Simulation summary

r2SCAN gives MnRh16Pt7 [Cm] a volume of 14 A^3/atom. r2SCAN predicts that LaFeSi2 [Cmcm] has a volume of 19 A^3/atom. PBEsol predicts that ScHf2Sb [Cmcm] has a volume of 22 A^3/atom. Experiment gives GaN (P63mc) a volume of 11.52 Å³/atom (diffraction). r²SCAN+rVV10 predicts that zinc-blende gallium(III) nitride has a volume of 11 A^3/atom. Experimentally, K2UO4 (I4/mmm) has a volume of 17.62 Å³/atom (diffraction). r²SCAN+rVV10 predicts that K2UO4 (potassium uranate) [I4/mmm] (no spin) has a volume of 18 A^3/atom. r2SCAN gives LaPd6Sb4 [P-6m2] a volume of 20 A^3/atom. r²SCAN+rVV10 predicts that HgSbAs [P3m1] has a volume of 26 A^3/atom. r2SCAN gives ErPtGa [Pnma] a volume of 19 A^3/atom. r2SCAN gives ScCuIn2 [I4/mmm] a volume of 19 A^3/atom. r2SCAN gives Cu3SiSe4 [I-42m] a volume of 21 A^3/atom. As measured, Al2Se3 (Cc) has a volume of 24.63 Å³/atom (diffraction). r²SCAN+D4 gives Al2Se3 [R-3m] a volume of 22 A^3/atom. r2SCAN predicts that Ba5Sb2O2 [P4/mmm] has a volume of 34 A^3/atom. r2SCAN predicts that CdZnGe2P4 [I-4] has a volume of 21 A^3/atom. r²SCAN+rVV10 predicts that half-Heusler LiInGe [F-43m] (no spin) has a volume of 21 A^3/atom. r2SCAN gives Pt7Ag3 [Amm2] a volume of 16 A^3/atom. r²SCAN+rVV10 gives Cu2MgSnTe4 [I-42m] a volume of 30 A^3/atom. r2SCAN predicts that Si(CN2)2 (silicon dicarbodiimide) [Pn-3m] has a volume of 21 A^3/atom. Experiment gives BaGa2B2O7 (Cmcm) a volume of 12.36 Å³/atom (diffraction). r²SCAN+rVV10 gives BaGa2B2O7 [Cmcm] a volume of 12 A^3/atom. r²SCAN+rVV10 predicts that YHf3N4 [Pm-3m] has a volume of 12 A^3/atom. r2SCAN predicts that Ir5ZnGa4 [P4/mmm] has a volume of 14 A^3/atom. r2SCAN gives W2N3 (ditungsten trinitride) [P63/mmc] a volume of 12 A^3/atom. r²SCAN+rVV10 predicts that Au6InAl2 [C2/c] has a volume of 18 A^3/atom. HSE06 predicts that CaMnTeO6 [P312] has a volume of 12 A^3/atom. r2SCAN predicts that Au2SnF8 [C2/m] has a volume of 16 A^3/atom. r²SCAN+D4 gives BiAsSe3 [Pnma] a volume of 27 A^3/atom. r2SCAN gives BaLaAuS3 [Pnma] a volume of 30 A^3/atom. r2SCAN gives Li3PdCu3 [P63/m] a volume of 13 A^3/atom. r²SCAN+rVV10 predicts that Ba3Te2Cl [I4/mmm] has a volume of 40 A^3/atom. r2SCAN predicts that V72SnGe23N24 [Fmm2] has a volume of 12 A^3/atom. r²SCAN+rVV10 gives AcI3 (actinium triiodide) [P63/mmc] a volume of 53 A^3/atom. r²SCAN+rVV10 predicts that PdN6O14 [P21/c] has a volume of 12 A^3/atom. HSE06 gives In3VO6 [R-3] a volume of 12 A^3/atom.